We ran r2SCAN meta-GGA on RbKTeSe2 (P21/c) and found that its total magnetic moment per atom is 0.00 μ_B/atom.

When CdAuCa (Pnma) is calculated with r2SCAN, from the optical spectrum, the plasma frequency of the conduction electrons is 4.52 eV.

When TlAuBa₂ (P4/mmm) is calculated with r2SCAN meta-GGA, the total magnetic moment per atom is 0.00 μ_B/atom.

When rock-salt BaO (Fm-3m) is calculated with r2SCAN+rVV10, the total magnetic moment per atom is 0.00 μ_B/atom.

We ran r2SCAN meta-GGA on YbAlB4 (Pbam) and found that its volume per atom is 9.9 Å³/atom. In the lab, it shows a volume of 9.93 Å³/atom (298 K, diffraction).

When RaBrF (P4/nmm) (temperature: 300) is calculated with Boltzmann equation in PET-MAD, on a structure that the potential relaxed and DFT didn't, the off-diagonal fraction κOD/κL at 300 K (phonon Boltzmann transport, MLFF) is 14 %, the proportion of heat-carrying phonon scattering due to 4-phonon interactions at 300 K (Peierls-Boltzmann equation, machine-learning force field) is 26 % and the mean free path above which phonons carry half of the heat at 300 K (Boltzmann transport, machine-learned potential) is 6.5 nm.

When Ga₄Li₅ (P3̄m1) is calculated with r2SCAN, from the Fermi surface, the mean free-carrier plasma frequency ωpl is 4.77 eV.

We ran r2SCAN meta-GGA on Hf₂CrMgN₄ (I4̄m2) and found that its K0 is 222 GPa.

We ran r2SCAN meta-GGA on AgRhS2 (R-3m) and found that its density is 5.90 g cm⁻³, its energy relative to competing phases is -27 meV atom⁻¹ and its cohesive energy per atom is 4.02 eV per atom.

When TlRb₂I₃ (P3̄m1) is calculated with r2SCAN meta-GGA, the mean refractive index change per unit pressure is 48.87 10⁻³ per GPa, the maximum stress-optic coefficient is 72.22 per TPa and the max. AOFM for longitudinal acoustic waves is 90.5 10⁻¹⁵ s³/kg.

We ran HSE06 hybrid DFT on Al₂MgSb₂Se₄ (P3̄m1) and found that its calculated smallest direct gap is 0.95 eV.

We ran r2SCAN+rVV10, for the best-conducting or the mean polarisation on Hg₃PtSrBa₃ (R3̄m) and found that its energy of the first plasmon for the polarisation of highest conductivity or averaged over polarisations is 7.03 eV.

When Hg5SbTe4 (R3m) (no spin) is calculated with r2SCAN+rVV10, the calculated VBM–CBM gap is 0.00 eV.

We ran PBEsol, Reuss's bound at 300 K on TiLa₃Sb₅ (P6₃/mcm) and found that its Reuss-averaged bulk modulus at 300 K (PBEsol) is 64.5 GPa.

When HgMg₂F₆ (P3̄1m) is calculated with r2SCAN meta-GGA, the density is 5.28 g cm⁻³, the energy relative to competing phases is 35 meV atom⁻¹ and the cohesive energy per atom is 4.08 eV per atom.

When GaSrKH₆ (F4̄3m) is calculated with HSE06 hybrid DFT, the calculated VBM–CBM gap is 2.71 eV.

When Li2CaGe2 (R-3m) is calculated with the learned potential PET-MAD, at its own relaxed structure and not DFT's, the MLIP-relaxed volume is 20.09 Å³/atom, the ML-potential energy of formation for structures optimised with the same potential is -0.510 eV per atom and the ML-potential decomposition energy (negative if stable, all structures relaxed with the same potential) is 34 meV atom⁻¹.

We ran r2SCAN meta-GGA on Zr₂HfO (P6₃/mmc) and found that its total magnetic moment per atom is 0.00 μ_B/atom.

When GaZnCa (Imm2) is calculated with DFT (PBEsol), the total magnetic moment per atom is 0.00 μ_B/atom.

When KLa2BiO6 (P-3m1) is calculated with r2SCAN meta-GGA, the density is 6.50 g cm⁻³, the energy relative to competing phases is 161 meV atom⁻¹ and the cohesive energy per atom is 5.17 eV per atom.

When AuCuS (Fd3̄m) is calculated with r2SCAN meta-GGA, the formation enthalpy is -0.07 eV per atom.

We ran r2SCAN meta-GGA on TaZrTe₆ (P1̄) and found that its formation enthalpy is -0.55 eV per atom.

When AgYS₂ (R3̄m) is calculated with r2SCAN meta-GGA, the volume per atom is 21.4 Å³/atom.

When NaK₃F₄ (Fmm2) is calculated with HSE06 hybrid DFT, the calculated smallest direct gap is 8.09 eV.

When Al₃CuPd₂Lu₃ (P6̄2m) is calculated with r2SCAN meta-GGA, the formation enthalpy is -0.78 eV per atom.

When SrPtIn4 (Cmcm) is calculated with r2SCAN meta-GGA, the width of the hyperbolic energy window is 0.00 eV, the metric chroma (C*) is 4, the lightness index L* is 85, the red–green coordinate a* is 1, the yellowness (b*) is 4 and the smallest eigenvalue of the plasma frequency tensor is 3.89 eV.

We ran HSE06 hybrid DFT on Bi₃O₄Cl (P4/mmm) and found that its calculated smallest direct gap is 2.51 eV.

When defect chalcopyrite ZnGa2Te4 (I-4) is calculated with r2SCAN meta-GGA, the volume per atom is 30.8 Å³/atom.

When Rh₃La₄ (I4̄3d) is calculated with PBEsol, Reuss's bound at 300 K, the Reuss-averaged bulk modulus at 300 K (PBEsol) is 64.4 GPa.

When PdMgLa (P6̄2m) is calculated with DFT (PBEsol), the formation enthalpy is -0.62 eV per atom.

When Cu₆S₅ (R3̄) is calculated with r2SCAN meta-GGA, the total magnetic moment per atom is 0.00 μ_B/atom.

When Li2CdSiO4 (I-4) is calculated with r2SCAN+rVV10, the density is 4.09 g cm⁻³, the energy relative to competing phases is 49 meV atom⁻¹ and the cohesive energy per atom is 4.97 eV per atom.